Calculated properties

compound & space group & system & method & remark & result & expt. \\
\hline
Ni$_2$LaMgP$_2$ & No. 164 & (11$\bar{2}$0) plane strained biaxially by -0.5% & HSE06 & - & volume 16 Å³ per atom & - \\
AuPtNb$_6$ & No. 200 & - & LAK & doubtful: it includes the strain energy of another functional's geometry & energy of formation -0.3 eV per atom & - \\
Pt$_3$W & No. 123 & - & optB88-vdW & - & volume 16 Å³ per atom & - \\
AuRhCa$_2$N & No. 123 & - & HSE06 & - & calculated band gap 0.0 eV & - \\
TlPtF$_6$ & No. 12 & - & rVV10 & doubtful: it relaxed to a cell whose proportions differ from the given one's by over 8%; without LO-TO splitting & top optical phonon 543 cm⁻¹ & - \\
BiHgNa$_2$ & No. 63 & - & SevenNet-0 (machine-learned potential) & doubtful: it relaxed to a cell whose proportions differ from the given one's by over 8% & volume 30 Å³ per atom & - \\
WSrBa$_2$O$_6$ & No. 12 & - & vdW-DF & - & volume 17 Å³ per atom & - \\
RuLu$_2$LiO$_6$ & No. 14 & -2.4% [010] uniaxial strain & HSE06 & - & calculated band gap 2.2 eV & - \\
AlPt$_2$Mo & No. 123 & - & r2SCAN & - & volume 15 Å³ per atom & - \\
MgBe$_3$SeTe$_3$ & No. 160 & - & r2SCAN & without LO-TO splitting & top optical phonon 532 cm⁻¹ & - \\
PtAgSb & No. 216 & - & r2SCAN & - & density 11.21 g/cm³; mean distance to the nearest neighbour 2.734 Å; lattice constant a 6.314 Å; mean distance from the Ag site to its 4 nearest neighbours 2.734 Å & - \\
HfLi$_2$K$_2$Se$_4$ & No. 12 & - & rev-vdW-DF2 & doubtful & hole mass (harmonic mean over directions) 0.542 m_e & - \\
InK$_5$O$_2$S & No. 123 & - & r2SCAN & - & lowest optical phonon at the zone centre (negative if imaginary) -159.2 cm⁻¹ & - \\
Ga$_3$In$_2$BN$_6$ & No. 25 & - & HSE06 & - & energy of formation -0.2 eV per atom & - \\
tetradymite-type Sb$_2$SeTe$_2$ & - & - & GW (G0W0 from HSE06) & - & calculated band gap 0.4 eV & band gap = 0.34 eV (296 K, optical transmission) \\
SnAuIn & No. 216 & keeping the InNiSn lattice & r2SCAN & - & electron-phonon coupling constant λ 0.344; electrons' mean free path at 300 K 16.22 nm & - \\